DFT results

DFT (r2SCAN) gives wolframite-type TaGaO4 (uniaxial [100] strain of -0.5%) an energy relative to the unstrained cell of 0.173 meV/atom and a uniaxial stress, positive in tension of -1.038 GPa.
TM predicts that Al4InSbAs4 (No. 44) (+0.5% equibiaxial strain in (001)) has an energy relative to the unstrained cell of 0.349 meV/atom and a mean in-plane stress, positive in tension of 0.460 GPa.
DFT (PBEsol) gives AlGaSe5 (I-4) (at 1 GPa) a volume of 22.9 Å³/atom.
DFT (r2SCAN) gives Ga2In4P3As3 (No. 156) (at 4 GPa) a volume of 23.9 Å³/atom.
EV93 gives MgCu2SiS2Se2 (C2) a hole mass (harmonic mean over directions) of 0.673 m_e.
r²SCANh predicts that Si3GeSn2 (No. 119) ((001) in-plane biaxial strain of +3%, no out-of-plane cell relaxation) has a computed band gap of 0.56 eV.
r²SCAN+D3(BJ)+SOC predicts that WLiCs2F6 (No. 225) has a volume of 15.8 Å³/atom.
PBEsol+D3(BJ) predicts that HgMg3Se4 (No. 215) (+1.6% equibiaxial strain in (111)) has a computed band gap of 1.41 eV.
hybrid DFT (HSE06) gives Ga2In3Sc3N8 (No. 10) (-2.4% equibiaxial strain in (010)) a computed band gap of 2.49 eV.
Measurements on FeAl (B2, Pm-3m) at ambient pressure find a density of 5.5 g/cm³. DFT (r2SCAN) gives FeAl (Imma) (at 6 GPa) (remark: doubtful: the cells may differ in a second way, such as a distortion that only some of them made, so their differences needn't come from the stated change) a lattice constant a of 2.877 Å, a lattice constant b of 4.110 Å, a lattice constant c of 8.325 Å, a density of 5.590 g/cm³, a mean distance to the nearest neighbour of 2.435 Å and a shortest distance from Fe to its first shell of neighbours of 2.353 Å.
In experiments on unstrained SiO2 (amorphous), the electronic permittivity is 2.098 (extrapolated from visible refractive index, refractive index dispersion) and the refractive index is 1.46 (glass). DFT (PBEsol) predicts that SiO2 (Ibam) (-3.6% biaxial strain in the (010) plane) has a lowest optical phonon at the zone centre (negative if imaginary) of -77.15 cm⁻¹, a mean electronic relative permittivity of 2.508 and a long-wavelength refractive index (mean over directions) of 1.584.
DFT (PBEsol) gives Al2ZnTe4 (No. 125) a volume of 27.9 Å³/atom.
DFT (r2SCAN) predicts that Al2GaAs3 (No. 119) (at 3 GPa) (remark: without LO-TO splitting) has a highest zone-center phonon of 408 cm-1.
PET-MAD-S 1.6 (machine-learned potential) predicts that Sc2GaP (R-3m) has a bulk modulus of 68 GPa.
DFT (r2SCAN) gives SnRu3Zr2 (No. 164) a formation energy of -0.69 eV/atom.
DFT (PBEsol) predicts that Sn3GeO8 (P-4m2) (at 10 GPa) (remark: without LO-TO splitting) has a highest zone-center phonon of 829 cm-1.
When RhSn2 (I4/mcm) is measured, the volume is 19.37 Å³/atom (diffraction). AM05 gives RhSn2 (I4/mcm) a volume of 19.3 Å³/atom.
PET-OMAD-S (machine-learned potential) predicts that SnMo2C (No. 187) has an elastic constant C44 of 66.04 GPa, a Poisson's ratio (Hill average) of 0.324, a longitudinal speed of sound in a polycrystal of 5.649 km/s, a transverse speed of sound in a polycrystal of 2.885 km/s and an elastic Debye temperature of 397.7 K.
DFT (r2SCAN) predicts that YGaCO (P63mc) has a lowest optical phonon at the zone centre (negative if imaginary) of 86.73 cm⁻¹, a mean electronic relative permittivity of 7.162, a long-wavelength refractive index (mean over directions) of 2.676 and a birefringence (extraordinary less ordinary index) of -0.346.
SevenNet-0 (machine-learned potential) gives InGd5 (No. 123) a bulk modulus of 39 GPa.
DFT (r2SCAN) predicts that NiRh2YB (No. 123) has a volume of 13.9 Å³/atom.
optB88-vdW gives CuNiRhTa (No. 119) a volume of 13.6 Å³/atom.
hybrid DFT (HSE06) gives ZrTi2CdIn2 (I4/mmm) a volume of 19.8 Å³/atom.
In the lab, InSr2SbO6 (P21/c) shows an optical gap of 4.0 eV (roughly, leaving aside a weak absorption at lower energies, at room temperature, by diffuse reflectance, on a powder). evGW0@r²SCAN predicts that InSr2SbO6 (No. 12) has a computed smallest direct gap of 4.133 eV.
In the lab, GaS (3-layer polytype, R-3m) shows a band gap of 2.55 eV (film, room-temperature photoluminescence). N12-SX gives GaS (No. 166) (+2.25% [1-100]/[0001] shear strain) a computed smallest direct gap of 2.770 eV.
vdW-DF-cx gives IrCuK2H6 (No. 164) (+0.5% equibiaxial strain in (0001)) a computed band gap of 1.94 eV.
Experiment gives RbH (Fm-3m) a density of 2.595 g/cm³ (X-ray density). DFT (r2SCAN) predicts that RbH (No. 160) has a density of 2.680 g/cm³, a mean distance to the nearest neighbour of 2.985 Å, a lattice constant a of 4.133 Å, a lattice constant c of 21.73 Å and a mean distance from the Rb site to its 6 nearest neighbours of 2.996 Å.
DFT (PBEsol) predicts that PdNiCa (No. 74) has a density of states within about 0.2 eV of the Fermi level of 0.750 states/eV per atom, a shear modulus (Hill average) of 46.65 GPa, a Young's modulus (Hill average) of 122.3 GPa, a Drude plasma energy (mean over directions) of 3.433 eV, a resistivity times mean free path, ρλ (mean over directions) of 12.85 10⁻¹⁶ Ω m² and a Poisson's ratio (Hill average) of 0.310.
DFT (PBEsol) predicts that AuCoSr2N (No. 123) has a density of states within about 0.2 eV of the Fermi level of 0.429 states/eV per atom, a shear modulus (Hill average) of 40.70 GPa, a Young's modulus (Hill average) of 103.9 GPa, an elastic constant C11 of 131.1 GPa, an elastic constant C12 of 28.40 GPa and an elastic constant C13 of 33.80 GPa.
DFT (PBEsol) gives PbGe3Si (No. 44) a bulk modulus of 58 GPa.
DFT (r2SCAN) predicts that AuRb2Br (No. 225) has a hole mass (harmonic mean over directions) of 1.030 m_e, a shear modulus (Hill average) of 9.73 GPa, a Young's modulus (Hill average) of 24.30 GPa, an elastic constant C11 of 32.46 GPa and an elastic constant C12 of 7.92 GPa.
DFT (PBEsol) gives HfTiCAs (No. 187) a formation energy of -0.98 eV/atom.